crystal & symmetry & case & method & remark & result & experiment \\
\hline
CuBS$_{2}$ & I-42d & - & B3LYP & - & computed band gap 3.3 eV & band gap 3.61 eV (powder, UV-Vis diffuse reflectance) \\
Zr$_{2}$V$_{2}$GeSi & P4mm & - & LAK & doubtful: it includes the strain energy of another functional's geometry & formation energy -0.7 eV/atom & - \\
BaMg2Co & Cmcm & - & MACE-MPA-0 (machine-learned potential) & - & shear modulus (Hill average) 21.20 GPa; Young's modulus (Hill average) 52.13 GPa; highest zone-centre vibration of the computed cell 253.0 cm⁻¹; Poisson's ratio (Hill average) 0.229; longitudinal speed of sound in a polycrystal 3.960 km/s; transverse speed of sound in a polycrystal 2.346 km/s & - \\
Cu4Ge2TeSSe4 & Cm & 1 + 1 superlattice & rSCAN & doubtful: the gap is so narrow that the bands may be inverted & electron effective mass 0.16 m_e & - \\
SnMgSeTe & P6$_{3}$mc & - & GLLB-SC & - & electron effective mass 0.37 m_e & - \\
Sr$_{4}$CuAuBi$_{2}$ & P4/nmm & (2,2) superlattice & hybrid DFT (HSE06) & - & volume 32 Å³/atom & - \\
Ba$_{4}$ZnCd & P4/nmm & (2,2) superlattice & PET-OMAD-S (machine-learned potential) & - & bulk modulus 14 GPa & - \\
Al$_{4}$N$_{2}$PAs & Amm2 & - & r2SCAN+rVV10 & - & density of states within about 0.4 eV of the Fermi level 0.101 states/eV per atom & - \\
LaYAg$_{2}$ & Fm-3m & - & RPA@r2SCAN & - & formation energy -0.2 eV/atom & - \\
BaSe$_{2}$Te & P-42$_{1}$m & - & DFT-PBEsol & - & volume 28 Å³/atom & - \\
rock-salt SrO & Fm-3m & - & DFT (r2SCAN) & - & volume 17 Å³/atom & volume 17.18 Å³/atom (diffraction) \\
WBC & P2/c & (2,2) superlattice & hybrid DFT (HSE06) & - & computed band gap 0.0 eV & - \\
BaSrGa$_{6}$Al$_{2}$ & P4mm & (1,1) superlattice & DFT (r2SCAN) & - & density 5.253 g/cm³; mean distance to the nearest neighbour 2.785 Å; lattice constant a 4.544 Å; lattice constant c 10.67 Å; mean distance from Ba to its 16 nearest neighbours 3.502 Å; mean distance from Sr to its 16 nearest neighbours 3.469 Å & - \\
IrSiP & Pmn21 & - & DFT-PBEsol & - & elastic Debye temperature 492.0 K & - \\
Cu$_{2}$GeS$_{3}$ & Imm2 & - & PET-OMAD-S (machine-learned potential) & - & formation energy -0.4 eV/atom & Cu2GeS3 (Cc): formation enthalpy -213.7 kJ/mol (298 K, EMF with Cu4RbCl3I2 solid electrolyte) \\
Ta$_{2}$Mo$_{3}$W$_{3}$ & Pmmm & (1,1) superlattice & PET-OMAD-S (machine-learned potential) & - & shear modulus (Hill average) 93.81 GPa; Young's modulus (Hill average) 250.8 GPa; Poisson's ratio (Hill average) 0.337; longitudinal speed of sound in a polycrystal 4.936 km/s; transverse speed of sound in a polycrystal 2.450 km/s; elastic Debye temperature 325.2 K & - \\
SrNiSn & C2/m & - & DFT-PBEsol & - & formation energy -0.5 eV/atom & - \\
CuAu-ordered CuInS2 & P-4m2 & - & BEEF-vdW & - & elastic constant C44 33.02 GPa; Poisson's ratio (Hill average) 0.322; longitudinal speed of sound in a polycrystal 4.529 km/s; transverse speed of sound in a polycrystal 2.321 km/s; elastic Debye temperature 274.9 K & CuInS2 (I-42d): Debye temperature 264 K (bulk) \\
TaFe$_{2}$Ni$_{2}$Zn & P-4m2 & (2,2) superlattice & MACE-MPA-0 (machine-learned potential) & - & formation energy -0.1 eV/atom & - \\
PtPdNiGa & Pmmm & - & DFT (r2SCAN) & - & volume 14 Å³/atom & - \\
Y$_{2}$MoO$_{2}$ & I4/mmm & - & DFT-PBEsol & - & shear modulus (Hill average) 35.87 GPa; Young's modulus (Hill average) 93.94 GPa; elastic constant C11 134.3 GPa; elastic constant C12 84.42 GPa; elastic constant C13 56.38 GPa; elastic constant C33 98.22 GPa & - \\
Ti$_{2}$Fe$_{4}$AlGa & Pmma & (2,2) superlattice & DFT-PBEsol & - & volume 12 Å³/atom & - \\
TaNb$_{2}$SiGe & Pmc2$_{1}$ & (4,4) superlattice & DFT-PBEsol & - & volume 16 Å³/atom & - \\
Ca$_{2}$Al$_{4}$SnGe & Cmmm & - & r2SCAN+D3(BJ) & - & density of states within about 0.4 eV of the Fermi level 0.404 states/eV per atom & - \\